DFT results

As measured, TaRh3 (Pm-3m) has a volume of 14.38 Å³/atom (diffraction). L12 TaRh3 [Pm-3m] was studied in PET-OMat-S (machine-learned potential), where its atomic volume equals 14.7 A^3/atom. The (11-20) surface of RbAu3Si [R3m] (17.0 Å film) was studied in PBEsol, where its theoretical electronic band gap equals 0.00 eV. Hf on the Sc site (HfSc) in Cu1 Mg1 Ni1 Sc1 [F4̄3m] (1 in every 8 substituted) was studied in LDA, where its electronic density of states near the Fermi level (within about 0.4 eV) equals 0.663 states/eV per atom. K substituting for Rb in perovskite RbUO3 (1 in 8) was studied in PBEsol, where its energy of substitution equals -0.08 eV.